First-principles data

HfNb4C5 (R-3m, no. 166); DFT-r2SCAN (remark: doubtful: it includes the strain energy of another functional's geometry); ΔH_f -0.79 eV/atom
Al4As2NSb (Pm); PET-OMat-S (machine-learned potential); ΔH_f -0.39 eV/atom
Nb2AsP (Imm2, no. 44); LAK; theoretical electronic band gap 0.00 eV
NbP (I41md, no. 109); DFT-PBE (remark: doubtful); arithmetic mean of the Voigt and Reuss shear moduli 101.5 GPa; Young's modulus (Voigt–Reuss–Hill average) 257.9 GPa; elastic constant C11 318.2 GPa; elastic constant C12 162.8 GPa; elastic constant C13 121.1 GPa; elastic constant C33 262.7 GPa [expt.: C11 350 GPa (tetragonal non-centrosymmetric, single crystal, 77 K, ultrasound pulse-echo), C33 280 GPa (tetragonal, 1.8 K, ultrasound pulse-echo with density)]
Cd2ZnCl6 (P-3m1, no. 164), +4.5% uniaxial strain along [11-20], other dimensions held; PBE+D4; theoretical smallest direct gap 3.566 eV
V4Se3Te5 (P3m1, no. 156); rev-vdW-DF2; mean atomic volume 23.3 Å^3/atom
FePdNi2 (R3m, no. 160), -2% uniaxial strain along [0001]; DFT-PBEsol; theoretical electronic band gap 0.00 eV
HgCd2S2Se (Imm2, no. 44), on the lattice of HgZn2S2Se; HSE06@PBE; theoretical smallest direct gap 1.458 eV
MoS2, two-dimensional structure, +2.4% biaxial strain in its plane; HSE06@PBE; IP 5.93 eV
vacancy-ordered double perovskite Cs2TeCl6 (Fm-3m), -0.5% uniaxial strain along [110]; DFT (LDA); strain energy E_s 0.063 meV per atom; longitudinal stress in uniaxial tension (+) or compression (−) -0.143 GPa
Ta2SiTe2, two-dimensional structure; DFT (LDA); electronic density of states near the Fermi level (within about 0.2 eV) 0.286 states/eV per atom
delafossite CuAlO2 (R-3m); revTPSS (remark: doubtful: it includes the strain energy of another functional's geometry); ΔH_f -2.06 eV/atom